| Crystal | Space group | System | Method | Remark | Cell volume per atom [Å³/atom] | experiment |
|---|---|---|---|---|---|---|
| Zr2CoSi2 | #12 | - | GAM | - | 15.2 | - |
| Zr8Pt2AgAu | I4/mmm | - | HSE | - | 20.6 | - |
| BaS2 | #140 | biaxial ε_∥ = +1.5%, (001) plane | GGA-PBEsol | - | 27.1 | unstrained BaS2 (C2/c): volume 29.04 Å³/atom (diffraction) |
| PtAlGe | #216 | - | r2SCAN+SOC | - | 17.3 | - |
| SrAg3Si2 | #191 | - | revTPSS | - | 19.6 | - |
| Sn2InN | R-3m | - | r2SCAN+SOC | - | 20.8 | - |
| LaFe2C2 | #139 | biaxial ε_∥ = +1.5%, (001) plane | GGA-PBEsol | - | 12.2 | - |
| Te4Sb3AsSe2 | #8 | - | PET-OMat-S+D3(BJ) (machine-learned potential) | - | 28.8 | - |
| Nb2Sn | Fmmm | - | GGA-PBEsol | doubtful: it relaxed to a cell whose proportions differ from the given one's by over 8% | 18.7 | - |
| Ti2RhPtGe2 | #187 | - | HSE | - | 14.8 | - |
| Z-phase TaCrN | P4/nmm | - | HSE | - | 10.9 | - |
| ordered K0.25Rb0.75ClF | #38 | - | SevenNet-l3i5 (machine-learned potential) | - | 25.6 | - |
| TiVO3 | #161 | - | r²SCAN | not the ground state | 10.3 | - |
| AgAlSnS4 | #82 | biaxial ε_∥ = +0.8%, (001) plane | DFT-LDA | - | 22.4 | - |
| SrPbAs | #63 | - | PET-OMat-S (machine-learned potential) | - | 30.6 | - |
| MgLuNi2P2 | #164 | - | r2SCAN+rVV10 | - | 15.1 | - |
| C2HgN2S2 | #12 | under 1 GPa pressure | PET-OMAD-S+D3(BJ) (machine-learned potential) | - | 17.2 | C2HgN2S2 (C2/m) at ambient pressure: volume 20.12 Å³/atom (diffraction) |
| WMoRu4Cu2 | Amm2 | - | PET-OMAD-S (machine-learned potential) | - | 13.3 | - |
| Ti4PtLi | P4/mmm | -1.6% biaxial strain in the (110) plane | r²SCAN | - | 16.4 | - |
| HfNb | Fd-3m | - | MACE-MPA-0 (machine-learned potential) | - | 20.2 | - |
| Na2BaPtO4 | #119 | - | AM05 | - | 15.5 | - |
| wurtzite ZnS | - | - | r²SCAN | - | 19.6 | volume 19.81 Å³/atom (diffraction) |
| CoNi2 | #139 | biaxial ε_∥ = +1%, (001) plane | r²SCAN | - | 10.7 | - |
| ordered LiGaS1.5Se0.5 | #5 | - | r²SCAN | - | 20.8 | - |